DFT results

BaSeBr (#71) by SevenNet-0 (machine-learned potential) → volume per atom 37.5 Å³/atom
ordered CsK0.5Rb0.5AuP (#6) by DFT (PBEsol) (remark: doubtful) → average electronic part of the relative permittivity 7.226, n_avg (long-wavelength limit, mean over directions) 2.688
AgCa3 (#187) by r2SCAN+D3(BJ) → volume per atom 35.3 Å³/atom
Zn4AgInLa6 (#139), -2.4% uniaxial strain along [001] by HSE06 hybrid DFT → volume per atom 27.8 Å³/atom
CuPS3 (#136), at 2 GPa by r2SCAN meta-GGA → calculated direct band gap 1.467 eV; vs measured: CuPS3 (P42/mnm) at ambient pressure: band gap 2.2 eV (298 K, UV-vis diffuse reflectance)
Fr2K2OCl2 (I4/mmm) by optPBE-vdW → effective mass of electrons 0.35 m_0
MoSiGe (#153), at 9 GPa by HISS → calculated direct band gap 1.229 eV
Cu2GeTe3 (Imm2), +2% biaxial strain in the (010) plane by PET-MAD-S 1.6 (machine-learned potential) → E_strain 6.496 meV per atom, mean in-plane normal stress in the tension-positive convention 1.895 GPa